Computed values

compound & symmetry & system & theory & remark & result & measured \\
\hline
Lu2InSn3O6 & C2/m & -3% biaxial strain in the (010) plane & HSE & - & volume 16 Å³/atom & - \\
delta′-niobium(III) nitride & - & -1.5% uniaxial strain along [1-100] & WC+SOC & - & density of states within about 0.2 eV of the Fermi level 0.204 states/eV per atom; mean Fermi velocity 4.402 10⁵ m/s & - \\
SrHfF6 & R-3m & - & DFT-LDA & - & mean electron effective mass 0.59 m_e & - \\
Ga4NAs2P & R3m & - & HSE & - & theoretical band gap 0.0 eV & - \\
AgScSnO4 & I-4 & - & rVV10 & - & theoretical band gap 1.0 eV & - \\
CsKPb2O3 & C2 & - & HSE & - & volume 25 Å³/atom & - \\
orthorhombic PdPtGeSi & Pmc21 & on the lattice of CoPtGeSi & GGA-PBEsol & - & electron-phonon coupling constant λ 0.285; electrons' mean free path at 300 K 11.29 nm & - \\
Ir3Zn & Pmmm & - & SevenNet-0 (machine-learned potential) & - & shear modulus (Hill average) 43.14 GPa; Young's modulus (Hill average) 121.8 GPa; Poisson's ratio (Hill average) 0.412; longitudinal speed of sound in a polycrystal 3.961 km/s; transverse speed of sound in a polycrystal 1.530 km/s; elastic Debye temperature 212.0 K & - \\
thortveitite (scandium pyrosilicate) & C2/m & - & GGA-PBEsol & - & lowest optical phonon at the zone centre (negative if imaginary) 136.4 cm⁻¹; mean electronic relative permittivity 3.597; long-wavelength refractive index (mean over directions) 1.897 & refractive index 1.809 (thortveitite, single crystal, at 589 nm, greatest principal value) \\
tetragonal LuSc2InN & P4/mmm & - & PET-MAD-S 1.6 (machine-learned potential) & - & lowest optical phonon at the zone centre (negative if imaginary) 113.5 cm⁻¹ & - \\
orthorhombic Pd4Cu & Fmmm & - & GGA-PBEsol & - & theoretical band gap 0.0 eV & - \\
In3BN4 & P-43m & - & PET-OMat-S (machine-learned potential) & - & shear modulus (Hill average) 78.10 GPa; Young's modulus (Hill average) 200.0 GPa; elastic constant C11 222.5 GPa; elastic constant C12 116.7 GPa; elastic constant C44 101.4 GPa; Poisson's ratio (Hill average) 0.281 & - \\
orthorhombic SnAsSe & Pnna & - & rVV10 & - & bulk modulus 25 GPa & - \\
trigonal Hf3TiSe5Te3 & P3m1 & - & HSE & doubtful: it includes the strain energy of another functional's geometry & formation energy -1.3 eV/atom & - \\
trigonal LaTiTaO6 & P-31c & +0.5% biaxial strain in the (0001) plane & GGA-PBEsol & without LO-TO splitting & highest zone-center phonon frequency 738 cm-1 & - \\
Pd2AgSn & Fm-3m & - & MACE-MPA-0 (machine-learned potential) & without LO-TO splitting & highest zone-center phonon frequency 137 cm-1 & - \\
tetragonal TaCoGe & P4/nmm & +1.5% uniaxial strain along [001] & DFT-LDA & - & density of states within about 0.2 eV of the Fermi level 0.459 states/eV per atom & - \\
rhombohedral Ca2BiIO6 & R3 & - & GGA-PBEsol & without LO-TO splitting & highest zone-center phonon frequency 602 cm-1 & - \\
orthorhombic GdPd2In & Immm & - & HSE & - & theoretical band gap 0.0 eV & - \\
NbW & Cmmm & - & GGA-PBEsol & - & bulk modulus 254 GPa & - \\
orthorhombic Si2CGe & Pmn21 & +2.4% uniaxial strain along [010], other dimensions held & r²SCAN & - & theoretical band gap 0.0 eV & - \\
tetragonal SrCuSi & P4/nmm & - & DFT-LDA & - & density of states within about 0.2 eV of the Fermi level 0.477 states/eV per atom & - \\
tetragonal NaSr2Nb3O10 & P4/mmm & - & DFT-LDA & doubtful: it includes the strain energy of another functional's geometry & formation energy -3.1 eV/atom & - \\
monoclinic Mg2CuInSe4 & Cm & - & PBEsol+D3 & - & theoretical band gap 0.0 eV & - \\
Zn7Se4S2Te & Cm & - & GGA-PBEsol & - & bulk modulus 66 GPa & - \\
Zr4NiGa & I422 & - & r2SCAN+rVV10 & - & density of states within about 0.2 eV of the Fermi level 1.044 states/eV per atom & - \\
cubic ScNi5 & F-43m & - & DFT-LDA & - & volume 12 Å³/atom & ScNi5 (P6/mmm): volume 12.34 Å³/atom (diffraction) \\
tetragonal Ca2La4Pd3Pt3 & I4/mmm & - & r²SCAN & - & lattice constant a 5.117 Å; lattice constant c 21.57 Å; density 9.055 g/cm³; mean distance to the nearest neighbour 3.098 Å & - \\
tetragonal Sr2Ga3Al4Si & P-4m2 & - & r²SCAN & - & formation energy -0.4 eV/atom & - \\
tetragonal Sr2CdO3 & I4/mmm & - & PBEsol+U & - & theoretical smallest direct gap 1.744 eV & - \\
orthorhombic Zr6Cr3IrPt2 & Cmmm & - & vdW-DF2 & - & theoretical band gap 0.0 eV & - \\
orthorhombic barium indium oxide & Ima2 & +2% biaxial strain in the (001) plane, other dimensions held & GGA-PBEsol & without LO-TO splitting & highest zone-center phonon frequency 591 cm-1 & - \\